Simulation summary

## Ta2NbSbO10 (#25)
PET-OMat-S+D3(BJ) (machine-learned potential) results
remark: without LO-TO splitting
highest-frequency Γ mode without LO–TO splitting: 859 cm-1

## TiMo (#221)
DFT-LDA results
remark: without LO-TO splitting
highest-frequency Γ mode without LO–TO splitting: 253 cm-1

## AgCuAu (#107)
PET-OMAD-S (machine-learned potential) results
remark: without LO-TO splitting
highest-frequency Γ mode without LO–TO splitting: 200 cm-1

## MoNbSe4 (#65)
SevenNet-l3i5 (machine-learned potential) results
remark: without LO-TO splitting
highest-frequency Γ mode without LO–TO splitting: 260 cm-1

## hexagonal-diamond Ge (P63/mmc), +2.4% biaxial strain in the (0001) plane
rev-vdW-DF2 results
remark: without LO-TO splitting
highest-frequency Γ mode without LO–TO splitting: 275 cm-1
observed: unstrained Ge (4-layer polytype, P63/mmc): highest zone-centre phonon = 299 cm⁻¹ (powder, Raman)

## ordered CdSe0.5S0.5 (#115)
SevenNet-0 (machine-learned potential) results
remark: without LO-TO splitting
highest-frequency Γ mode without LO–TO splitting: 231 cm-1

## Ba3P (#193), at 4 GPa
DFT-LDA results
remark: without LO-TO splitting
highest-frequency Γ mode without LO–TO splitting: 278 cm-1

## In3Se2S (#8)
SevenNet-0+D3(BJ) (machine-learned potential) results
remark: without LO-TO splitting
highest-frequency Γ mode without LO–TO splitting: 268 cm-1

## CuMnSe2 (P3m1)
PET-OMat-S (machine-learned potential) results
remark: without LO-TO splitting
highest-frequency Γ mode without LO–TO splitting: 247 cm-1

## GaAl2As3 (#164)
PET-OMat-S (machine-learned potential) results
remark: without LO-TO splitting
highest-frequency Γ mode without LO–TO splitting: 239 cm-1

## HfSi3C2Ge2 (#8)
PET-MAD-S 1.6 (machine-learned potential) results
remark: without LO-TO splitting
highest-frequency Γ mode without LO–TO splitting: 885 cm-1

## rutile SnO2 (#136), -0.75% strain applied along the [001] axis
rigid-ion Morse (force field) results
remark: without LO-TO splitting
highest-frequency Γ mode without LO–TO splitting: 859 cm-1
observed: unstrained SnO2 (rutile, P42/mnm): highest zone-centre phonon = 777 cm⁻¹ (single crystal, B2g mode)